Simulation summary

LiInTe2 [P-3m1], +1.5% uniaxial strain along [11-20] / HSE06 / unit-cell edge length a 4.227 angstrom / unit-cell parameter c 6.924 angstrom / density 5.783 g/cm3 / average distance from each atom to its closest neighbor 2.970 angstrom / minimum distance from Li to its nearest neighbors 3.011 angstrom / longest Li bond length in the first coordination shell 3.024 angstrom; vs measured: unstrained LiInTe2 (tetragonal, I-42d): density 4.87 g/cm³
tetragonal AgGaS2 / r2SCAN / unit-cell edge length a 5.756 angstrom / unit-cell parameter c 10.39 angstrom / density 4.663 g/cm3 / average distance from each atom to its closest neighbor 2.354 angstrom / minimum distance from S to its nearest neighbors 2.287 angstrom / longest S bond length in the first coordination shell 2.556 angstrom; vs measured: a = 5.755 Å, density 4.72 g/cm³ (chalcopyrite, X-ray)
AlBP2 [R3m, no. 160], at 2 GPa / r2SCAN / unit-cell edge length a 3.502 angstrom / unit-cell parameter c 17.75 angstrom / density 2.635 g/cm3 / average distance from each atom to its closest neighbor 2.073 angstrom / minimum distance from P to its nearest neighbors 1.964 angstrom / longest P bond length in the first coordination shell 2.353 angstrom
Ag2CuIn [P4/mmm, no. 123] / r2SCAN / unit-cell edge length a 3.989 angstrom / unit-cell parameter c 4.250 angstrom / density 9.677 g/cm3 / average distance from each atom to its closest neighbor 2.821 angstrom
BaCaMgTe3 [Cmcm], +3% biaxial strain in the (100) plane / r2SCAN / unit-cell edge length a 4.553 angstrom / unit cell dimension b 15.79 angstrom / unit-cell parameter c 12.20 angstrom / density 4.427 g/cm3 / average distance from each atom to its closest neighbor 2.991 angstrom / minimum distance from Ba to its nearest neighbors 3.601 angstrom
LaHfNO2 [I212121, no. 24] / r2SCAN / unit-cell edge length a 5.856 angstrom / unit cell dimension b 5.864 angstrom / unit-cell parameter c 8.103 angstrom / density 8.675 g/cm3 / average distance from each atom to its closest neighbor 2.175 angstrom / avg. distance from Hf to its 6 NNs 2.123 angstrom
1T-NbTe2 [P-3m1, no. 164] / r2SCAN+D3(BJ) / unit-cell edge length a 3.687 angstrom / unit-cell parameter c 6.844 angstrom / density 7.173 g/cm3 / average distance from each atom to its closest neighbor 2.796 angstrom / avg. distance from Nb to its 6 NNs 2.796 angstrom; vs measured: NbTe2 (C2/m): density 7.6 g/cm³; NbTe2 (P-3m1): a = 3.66 Å (nanostructure)
10H-SiC [P3m1, no. 156], at 12 GPa / r2SCAN / unit-cell edge length a 3.029 angstrom / unit-cell parameter c 24.78 angstrom / density 3.381 g/cm3 / average distance from each atom to its closest neighbor 1.855 angstrom / minimum distance from Si to its nearest neighbors 1.854 angstrom / longest Si bond length in the first coordination shell 1.863 angstrom; vs measured: SiC (10H, P3m1) at ambient pressure: a = 3.08, c = 25.18 Å; SiC (phase not stated) at ambient pressure: density 3.21 g/cm³ (300 K)
In6GaAs3Sb4 [Cm], at 4 GPa / r2SCAN / unit-cell edge length a 18.93 angstrom / unit cell dimension b 4.361 angstrom / unit-cell parameter c 10.64 angstrom / density 5.984 g/cm3 / average distance from each atom to its closest neighbor 2.613 angstrom / minimum distance from As to its nearest neighbors 2.430 angstrom
SrBi2S6 [P-31m] / r2SCAN / unit-cell edge length a 6.678 angstrom / unit-cell parameter c 6.565 angstrom / density 4.571 g/cm3 / average distance from each atom to its closest neighbor 2.668 angstrom / minimum distance from S to its nearest neighbors 2.622 angstrom / longest S bond length in the first coordination shell 2.622 angstrom
Ta2NbWRu2 [Cmmm], +1.5% uniaxial strain along [001] / r2SCAN / unit-cell edge length a 4.438 angstrom / unit cell dimension b 13.50 angstrom / unit-cell parameter c 3.235 angstrom / density 14.41 g/cm3 / average distance from each atom to its closest neighbor 2.745 angstrom / minimum distance from Ru to its nearest neighbors 2.744 angstrom
stannite Cu2CdSiTe4 / r2SCAN / unit-cell edge length a 6.147 angstrom / unit-cell parameter c 11.85 angstrom / density 5.768 g/cm3 / average distance from each atom to its closest neighbor 2.595 angstrom; vs measured: a = 6.11, c = 11.811 Å (stannite, 300 K), density 5.86 g/cm³ (stannite, 300 K, X-ray)
ScTlSnBr6 [P312, no. 149], -1.5% uniaxial strain along [1-100] / r2SCAN / unit-cell edge length a 7.296 angstrom / unit-cell parameter c 7.000 angstrom / density 4.306 g/cm3 / average distance from each atom to its closest neighbor 2.768 angstrom / minimum distance from Sc to its nearest neighbors 2.662 angstrom / longest Sc bond length in the first coordination shell 2.671 angstrom
MgY2HfO6 [R3] / HSE06 / unit-cell edge length a 5.538 angstrom / unit-cell parameter c 14.36 angstrom / density 6.224 g/cm3 / average distance from each atom to its closest neighbor 2.094 angstrom / avg. distance from Y to its 6 NNs 2.289 angstrom
SrCO3 [R3m, no. 160], -1% uniaxial strain along [1-100] / r2SCAN / unit-cell edge length a 5.097 angstrom / unit-cell parameter c 8.458 angstrom / density 3.841 g/cm3 / average distance from each atom to its closest neighbor 1.537 angstrom / minimum distance from Sr to its nearest neighbors 2.545 angstrom / longest Sr bond length in the first coordination shell 2.727 angstrom; vs measured: unstrained SrCO3 (strontianite, Pnma): density 3.7 g/cm³ (298 K)
SnSi6C [P-42m], +1.2% biaxial strain in the (001) plane / r2SCAN / unit-cell edge length a 5.405 angstrom / unit-cell parameter c 5.180 angstrom / density 3.284 g/cm3 / average distance from each atom to its closest neighbor 2.176 angstrom / minimum distance from Sn to its nearest neighbors 2.507 angstrom / longest Sn bond length in the first coordination shell 2.507 angstrom